When Hg1 Li1 Te1 (space group No. 62) is calculated with PET-OMat-S (machine-learned potential) (remark: without LO-TO splitting), the top zone-centre optical mode is 274 cm^-1.

When N4 Zr3 (space group No. 220) is calculated with DFT-PBEsol (remark: without LO-TO splitting), the top zone-centre optical mode is 764 cm^-1.

When ordered W0.5Mo0.5 (space group No. 65) ([001] axis strained uniaxially by -0.8%) is calculated with PET-OMat-S (machine-learned potential) (remark: without LO-TO splitting), the top zone-centre optical mode is 245 cm^-1.

When Ge1 Mg2 Nb1 O6 (space group No. 146) is calculated with MACE-MPA-0 (machine-learned potential) (remark: without LO-TO splitting), the top zone-centre optical mode is 619 cm^-1.

We ran DFT-PBE on C2 Cs2 Pd1 (space group No. 164) (2 GPa) (remark: without LO-TO splitting) and found that its top zone-centre optical mode is 1845 cm^-1. As measured, C2 Cs2 Pd1 (P-3m1) at ambient pressure has a highest zone-centre phonon of 1841 cm⁻¹ (powder, Raman).

We ran PET-OMat-S (machine-learned potential) on Al4 Ir1 Pt3 (space group No. 146) (remark: without LO-TO splitting) and found that its top zone-centre optical mode is 353 cm^-1.

We ran PW91 on Al1 N2 Y1 (space group No. 123) (at the lattice parameters of ScAlN2) (remark: without LO-TO splitting) and found that its top zone-centre optical mode is 762 cm^-1.

When RuNiAl2 (space group P4/mmm) (+1.6% uniaxial strain along [001], other dimensions held) is calculated with PET-OMat-S (machine-learned potential) (remark: without LO-TO splitting), the top zone-centre optical mode is 359 cm^-1.

When Ge1 Pt1 Ta1 (space group No. 129) is calculated with MACE-MPA-0 (machine-learned potential) (remark: without LO-TO splitting), the top zone-centre optical mode is 215 cm^-1.

We ran GFN1-xTB (tight binding) on a sheet of Pt1 S4 Zr1 (in-plane uniaxial ε = -1%, ⊥ shortest lattice translation) (remark: without LO-TO splitting) and found that its top zone-centre optical mode is 315 cm^-1.

When Ir3 Pd1 (space group No. 221) is calculated with DFT-PBEsol (remark: without LO-TO splitting), the top zone-centre optical mode is 217 cm^-1.

We ran PET-OMAD-S (machine-learned potential) on Al1 Nb1 Ru2 (space group No. 123) (remark: without LO-TO splitting) and found that its top zone-centre optical mode is 378 cm^-1.